First-principles data

tetragonal Cd4CsP2As (space group P4/mmm) by HSE06 -> theoretical lowest direct bandgap 1.089 eV
rhombohedral Ga4CdP4S (space group R3m) by r2SCAN -> theoretical lowest direct bandgap 1.913 eV
tetragonal AlIn2BN4 (space group I-4), +2% uniaxial strain along [110] by r2SCAN -> theoretical lowest direct bandgap 1.758 eV
triclinic Ga3AlCaO7 (space group P1), +1% uniaxial strain along [010] by DD-RSH-CAM -> theoretical lowest direct bandgap 6.978 eV
HgZn5S4Te2 (space group R3) by PBEsol -> theoretical lowest direct bandgap 0.573 eV
B5N2P2As (space group R3m) by HSE06 -> theoretical lowest direct bandgap 1.317 eV, harmonic average of the effective mass of holes over crystal directions 0.315 m_0
α-PbO2-type GeO2 (space group Pbcn), +1.5% shear strain between [010] and [100] by TPSSh -> theoretical lowest direct bandgap 3.315 eV [experimental value: unstrained GeO2 (rutile, P42/mnm): band gap 4.68 eV]
wurtzite CdTe, at 8 GPa by HSE06 -> theoretical lowest direct bandgap 2.053 eV [experimental value: CdTe (wurtzite, P63mc): band gap 1.53 eV (nanostructure, micro-photoluminescence)]